Formula	Symmetry	Case	Method	Remark	Result	experimental value
Cs2SnCl2At2	I4/mmm	-	HSE12	-	theoretical smallest direct gap 2.316 eV; hole mass (harmonic mean over directions) 0.337 m_e	-
GeCN2	P6_3/mmc	-	LAK	-	theoretical smallest direct gap 1.463 eV	-
C29H23OP	Cc	pressurized to 0.5 GPa	DD-r2SCANH	-	theoretical smallest direct gap 5.869 eV	-
ScZrTaO6	P4_2nm	pressurized to 5 GPa	r²SCAN	-	theoretical smallest direct gap 3.943 eV	-
SiC	R-3m	-	GFN1-xTB (tight binding)	-	theoretical smallest direct gap 1.801 eV	SiC (cubic, F-43m): smallest direct gap 6.0 eV (300 K)
α-quartz SiO2	P3121	-	r²SCAN	-	theoretical smallest direct gap 6.877 eV	SiO2 (P42/mnm): optical gap 8.75 eV (single crystal, 290 K, optical absorption threshold)
C6H14P4O4Te2	P-1	(001) biaxial strain, ε = -2.4%	DD-r2SCANH	-	theoretical smallest direct gap 1.592 eV	-
Cu2CdIn2Se5	Cm	-	r2SCAN0	-	theoretical smallest direct gap 1.421 eV	-
Ga2SeS	Cm	[100] axis strained uniaxially by -3%	DSH	doubtful: the step to a band edge, which was taken from another method's bands, may not hold here	theoretical smallest direct gap 3.003 eV	-
C8H5ClN4	P-1	pressurized to 3 GPa	HISS	-	theoretical smallest direct gap 3.831 eV; hole mass (harmonic mean over directions) 1.154 m_e	-
In2AlGaSe6	P1	[001] axis strained uniaxially by +1.5%	PBEsol	-	theoretical smallest direct gap 0.923 eV	-
NbCoSi	R-3m	-	HSE06	-	theoretical smallest direct gap 0.556 eV; shear modulus (Hill average) 94.60 GPa; Young's modulus (Hill average) 244.1 GPa; elastic constant C11 310.8 GPa; elastic constant C12 134.6 GPa; elastic constant C13 130.8 GPa	-
Hg3ZnS3Te	Pm	-	HSE06	-	theoretical smallest direct gap 0.577 eV; median energy of the optical transitions 5.018 eV	-
Ca2Ta2O7	Fd-3m	(001) biaxial strain, ε = -1%	HSE06	-	theoretical smallest direct gap 3.764 eV; hole mass (harmonic mean over directions) 1.674 m_e; energy relative to the unstrained cell 2.902 meV/atom; mean in-plane stress, positive in tension -3.347 GPa	-
Sr3Mg2Ag2As4	P-3m1	-	HSE06	-	theoretical smallest direct gap 0.811 eV	-
Pb5S2SeTe2	I4mm	(110) biaxial strain, ε = +0.8%	BLYP	-	theoretical smallest direct gap 0.737 eV	-
C2N2S3	Pnma	-	GW (G₀W₀@PBEsol)	-	theoretical smallest direct gap 5.083 eV	-
CsTl2NbSe4	I-42m	lattice fixed to that of CsTl2NbS4	r²SCAN	-	theoretical smallest direct gap 2.138 eV	-
Pb3Mg2Se5	R-3m	-	r²SCAN	-	theoretical smallest direct gap 1.013 eV	-
C3H7NO2	P-1	-	rVV10	-	theoretical smallest direct gap 5.555 eV	-
KC2N2I	C2/m	+2% uniaxial strain along [010], other dimensions held	HSE06	-	theoretical smallest direct gap 6.088 eV	-
hexagonal CsNiF3	P6_3/mmc	antiferromagnetic order between adjacent (0001) planes	r²SCAN	-	theoretical smallest direct gap 3.530 eV	-
C20H16	P-1	-	rVV10	doubtful: the cell isn't fully relaxed	theoretical smallest direct gap 2.756 eV	-
BaSc2S4O12	P-1	-	mBJ	-	theoretical smallest direct gap 4.885 eV	-
C26H12Se8	P-1	lattice fixed to that of C26H12S8	r2SCAN+D3(BJ)	-	theoretical smallest direct gap 1.357 eV	-
CuScTe2	P-4m2	-	HSE06+D3(BJ)	-	theoretical smallest direct gap 2.608 eV	-
Ba2TlSbO6	Fm-3m	(001) biaxial strain, ε = -1.5%	HSE06	-	theoretical smallest direct gap 1.290 eV; energy relative to the unstrained cell 5.738 meV/atom; mean in-plane stress, positive in tension -4.052 GPa	-
CaS2C2O6F6	R-3	-	HSE06+D3(BJ)	-	theoretical smallest direct gap 8.697 eV	-
Ba4Te3S	Pm-3m	-	optB88-vdW	-	theoretical smallest direct gap 1.647 eV	-
SnGe11Si2	R3m	at 2 GPa	HSE06	-	theoretical smallest direct gap 0.497 eV	-
BaNa2GeSSe3	Cm	(001) biaxial strain, ε = -1%	HSE06	-	theoretical smallest direct gap 2.823 eV; hole mass (harmonic mean over directions) 0.973 m_e; energy relative to the unstrained cell 0.885 meV/atom; mean in-plane stress, positive in tension -0.534 GPa	-
Cd2Ga2O5	R3m	-	HSE06	-	theoretical smallest direct gap 1.417 eV	-